First-principles data

| Crystal | Space group | Case | experiment | Theory | Average volume per atom [Å³ per atom] |
|---|---|---|---|---|---|
| Li5Fe3O8 | C2/m | - | - | r²SCAN+U | 9 |
| Nb₃Cu₂Ga₄ | R3̄m | non-spin-polarized | - | r2SCAN | 15 |
| Cs2Zn3TeS3 | P21/c | - | - | HSEsol | 27 |
| Sr₂FeO₃Br | P4/nmm | - | volume = 16.72 Å³/atom (diffraction) | PBE | 18 |
| CsNbI₄Cl₂ | C2 | - | - | HSEsol | 43 |
| Mn(OH)Br | P3m1 | - | - | r²SCAN+rVV10 | 15 |
| Cs₂MnSnCl₆ | Fm3̄m | - | - | r²SCAN+U | 31 |
| chromous oxide | Cccm | - | - | r²SCAN+U+rVV10 | 12 |
| Hf₃InC | Pm3̄m | - | - | r2SCAN | 18 |
| Ca(BH4)2 | I4/m | - | - | r2SCAN | 9 |
| LiZn₂InSe₄ | I4̄ | - | - | r2SCAN | 24 |
| MgMn₂Ni₂Ge₂ | P4̄m2 | - | - | r2SCAN | 14 |
| tetragonal yttrium oxide chloride | P4/nmm | - | volume = 16.75 Å³/atom (diffraction) | r2SCAN | 17 |
| Ta2MoRh | Fm-3m | - | - | PBE | 16 |
| RbMn₂Te₂ | Fmmm | - | - | r2SCAN | 30 |
| RbMnF₄ | P2₁/c | - | - | r²SCAN+U | 15 |